* ordered Mg₀.₂Cd₀.₆Hg₀.₂Te (Imm2), neutral vacancy on the tellurium sublattice (site 3 of 5), 30-atom supercell: GGA-PBE avg. 1NN radial relaxation around the defect (+ outward, − inward) -0.130 angstrom, max. displacement of host atoms 0.903 angstrom
* SnC (P63mc), neutral Sn-on-C antisite (site 1 of 3), 36-atom cell: GGA-PBEsol theoretical energy separation between the highest filled and lowest empty states 0.203 eV
* AlGaScN₃ (P3m1), neutral nitrogen interstitial, 36-atom supercell: PBE0 (remark: doubtful) theoretical maximum gap around the Fermi energy 2.763 eV
* ordered K₀.₅Na₀.₅I(112̄0) surface (R3̄m), 9.4 Å thick film: GGA-PBEsol ionisation energy 5.55 eV
* NiPtSi₂(010) surface (Pmc2₁), 5.8 Å thick film: GGA-PBE work function 4.73 eV
* Nb4AsP3 (Pmm2), Si substituting for As, 1 in 4: WC density of electronic states g(E) within roughly 0.4 eV on either side of the Fermi level 0.332 states/eV per atom
* FeO (Fm3̄m): revTPSS density of electronic states g(E) within roughly 0.4 eV on either side of the Fermi level 0.692 states/eV per atom, spin polarisation of the electronic states near the Fermi level -96.61 %, largest on-site spin moment 3.622 Bohr magnetons; vs measured: ordered moment 4.03 μB (for Fe, for the composition Fe₀.₉₉O, at 8 K, by neutron diffraction, on a powder)
* tetragonal LiBO₂, zinc-on-boron substitution, 12.5% Zn doping: LDA cell spin magnetic moment 0.994 Bohr magnetons, largest on-site spin moment 0.119 Bohr magnetons